Calculated properties

- CaAl₄ in I4/mmm: r²SCAN cell volume per atom 21.0 A^3/atom
- KHgSbS₃ in C2/c: r2SCAN+rVV10 cell volume per atom 26.4 A^3/atom; vs experimental value: volume 26.51 Å³/atom (diffraction)
- LaPd2P2 in I4/mmm: r²SCAN cell volume per atom 17.6 A^3/atom
- CuMo₆S₈ in P1: r²SCAN cell volume per atom 17.9 A^3/atom
- La₃W₂N₆ in I4/mmm: r²SCAN cell volume per atom 14.6 A^3/atom
- CaDy₄Pd₂Bi in I4/mcm: r²SCAN cell volume per atom 26.0 A^3/atom
- Ca3Si2P2N8 in P-4: r²SCAN cell volume per atom 12.2 A^3/atom
- TlAlF6 in R-3: optB86b-vdW cell volume per atom 12.7 A^3/atom
- LiAs₄O₆I in P6/mmm: r2SCAN+rVV10 cell volume per atom 17.6 A^3/atom
- TiCoGa₅ in P4/mmm: r²SCAN cell volume per atom 14.9 A^3/atom
- AgPt₇O₁₆ in P-1: r²SCAN cell volume per atom 10.9 A^3/atom
- Cs₂Lu₄Rh₁₁ in P-3m1: GGA-PBE cell volume per atom 26.8 A^3/atom